First-principles data

Calculations on PtAu4Ag(010) (Cmc21) (14.8 Å film) with r2SCAN (remark: doubtful: the cells may differ in a second way, such as a distortion that only some of them made, so their differences needn't come from the stated change) yield a surface energy of 1.03 J m-2.
Calculations on Y2Te3(001) (Fddd) (19.3 Å film) with HSE06 yield a theoretical VBM–CBM gap of 1.45 eV.
With HSE06, we obtain for a neutral Mg monovacancy (V_{Mg}) in MgWPt2 (P4/mmm) (32-atom cell) an average DOS within approximately ±0.4 eV of the Fermi level of 0.378 states/eV per atom.
With PBEsol, we obtain for a neutral Mg-on-Eu antisite defect (Mg_{Eu}) in EuMg2Sb2 (P-3m1) (30-atom cell, from the pure elements) a defect formation enthalpy ΔHf of 2.10 eV.
With r2SCAN, we obtain for Ba3SrPt2O9 (P-3m1) an average DOS within approximately ±0.4 eV of the Fermi level of 0.639 states/eV per atom.
With PBEsol, we obtain for BaVAs2O8(100) (C2/m) (12.3 Å film) a net magnetic moment μ of 0.03 μ_B/atom.
In the lab, undoped Na2MoO4 (Fd-3m) shows an optical gap of 4.57 eV (absorption edge from [F(R)hv]^2 plot, UV-Vis diffuse reflectance). Calculations on a Nb atom occupying a Mo lattice site (Nb_{Mo}) in gamma-Na2MoO4 (1 in 4) with DSH yield a theoretical maximum gap around the Fermi energy of 4.512 eV, a theoretical electronic gap between occupied and empty levels of 2.229 eV, a net spin magnetic moment per cell of 1 μB and a maximum atom-resolved spin moment of 0.317 μB.
With PBEsol, we obtain for RbCdBiCl6 (P312) a ΔHf of -1.33 eV/atom.
With PET-OMat-S (machine-learned potential), we obtain for Ru2PdNiSi4 (Pm) a cell volume per atom of 13.6 Å³ per atom.
Calculations on Ba8SiGeBr8 (P-1) with HSE06 yield a cell volume per atom of 44.3 Å³ per atom.
With PBE0, we obtain for a Cd atom occupying a Sn lattice site (Cd_{Sn}) in Ruddlesden-Popper Ba2SnO4 (1 in 5) a theoretical maximum gap around the Fermi energy of 3.011 eV, a net spin magnetic moment per cell of 2 μB and a maximum atom-resolved spin moment of 0.338 μB.
Calculations on Pd5Ag3(110) (Fmmm) (4.5 Å film) with PET-MAD-S 1.6 (machine-learned potential) yield a surface energy of 1.29 J m-2.
As measured, undoped CdAl2S4 (I-4) has a band gap of 3.94 eV (single crystal, 85 K, transmittance and reflectance). With SCAN, we obtain for Ge substituting for Al (site 2 of 2) in defect chalcopyrite CdAl2S4 (I-4) (1 in 10) a theoretical maximum gap around the Fermi energy of 1.875 eV and a theoretical electronic gap between occupied and empty levels of 0.400 eV.
Calculations on MgCdZnTe3(010) (Imm2) (4.5 Å film) with r²SCAN+rVV10 yield a surface energy of 0.36 J m-2.
With r2SCAN, we obtain for SrAgZn2In(100) (Imm2) (8.6 Å film) a work function φ of 3.42 eV.
Calculations on TaH2(111) (Fm-3m) (5.2 Å film) with r²SCAN+SOC yield a work function φ of 4.25 eV.
Calculations on ordered Hg0.5Zn0.5Te (C222) with r2SCAN yield an a of 6.359 Å, a cell length b of 18.90 Å and a c of 6.343 Å.
With OFR2, we obtain for Ba2Ag3Al4Sn (P-4m2) an average DOS within approximately ±0.4 eV of the Fermi level of 0.537 states/eV per atom.
With HSE06, we obtain for Fe2Ni3 (C2/m) a theoretical VBM–CBM gap of 0.00 eV.
Calculations on Zr4InC2S(11-20) (P-6m2) (8.4 Å film) with HSE06 (remark: doubtful: it includes the strain energy of another functional's geometry) yield a surface energy of 2.27 J m-2.
Calculations on Bi substituting for Sn in HfSnS2Se2 (P-3m1) (1 in 4) with SevenNet-l3i5+D3(BJ) (machine-learned potential) yield a substitution energy E_sub of 0.84 eV.
Calculations on Pt2ZnGa2 (P4/mbm) with vdW-DF-C09 yield an average DOS within approximately ±0.2 eV of the Fermi level of 0.190 states/eV per atom.
With r2SCAN, we obtain for a neutral Co-on-Y antisite in YCoBN (P4/nmm) (32-atom cell) an average DOS within approximately ±0.4 eV of the Fermi level of 0.351 states/eV per atom, an electron spin polarization in an energy window around EF of -39.33 %, a net spin magnetic moment per cell of 4.034 μB and a maximum atom-resolved spin moment of 2.186 μB.
With r²SCAN+SOC, we obtain for a neutral Sr monovacancy (V_{Sr}) in SrSi2 (R-3m) (24-atom cell) an average DOS within approximately ±0.4 eV of the Fermi level of 0.219 states/eV per atom.